Benchmark for FeC6N2H4Br2 (Pmc21)

Volume. Calculations give 14.26 Å³/atom with r2SCAN+rVV10. In the lab it is 14.87 Å³/atom (298 K, diffraction).